vdW-DF-cx run on SnWO5 [I4mm] (remark: without LO-TO splitting) finished: maximum zone-center phonon frequency (no LO-TO splitting) = 1018 cm⁻¹
PBEsol run on LaHg₂ [No. 191], (0001) in-plane biaxial strain of -3% (remark: doubtful) finished: strain-induced change in total energy = 18.62 meV per atom
PBEsol run on Li4NH [I41/a], -2% biaxial strain in the (100) plane finished: volume per atom = 9 Å3/atom [observed: unstrained Li4NH (I41/a): volume = 9.79 Å³/atom (293 K, diffraction)]
GW (G0W0 from PBE) run on MgTe [Fm-3m] finished: calculated bandgap = 1.2 eV [observed: MgTe (F-43m): band gap = 3.67 eV (2 K)]
PBEsol run on Cd2PtZn [P4/mmm], -1.2% biaxial strain in the (001) plane finished: unit cell dimension a = 3.444 Å, c-axis length = 5.744 Å, mass density = 11.83 g/cm³, average distance from each atom to its closest neighbor = 2.825 Å, shortest Pt nearest-neighbour distance = 2.822 Å, d_max from Pt to its first coordination shell = 2.872 Å
PBE run on ordered Bi₂S₀.₅Se₂.₅, ultrathin sheet (remark: doubtful: it includes the strain energy of another functional's geometry) finished: E_form = -0.4 eV atom⁻¹
PET-OMAD-S (machine-learned potential) run on TaSi₂ [No. 139] finished: Voigt–Reuss–Hill shear modulus = 105.3 GPa, Young's modulus (Voigt–Reuss–Hill average) = 262.6 GPa, elastic stiffness constant C11 = 238.9 GPa, elastic stiffness constant C12 = 142.5 GPa, elastic stiffness constant C13 = 116.1 GPa, elastic stiffness constant C33 = 339.8 GPa [observed: TaSi2 (P6222): Young's modulus = 357 GPa; TaSi2 (P6422): shear modulus = 151 GPa (295 K, resonant ultrasound spectroscopy)]
PBEsol run on Ca₂TiPbO₆ [No. 225] (remark: without LO-TO splitting) finished: maximum zone-center phonon frequency (no LO-TO splitting) = 835 cm⁻¹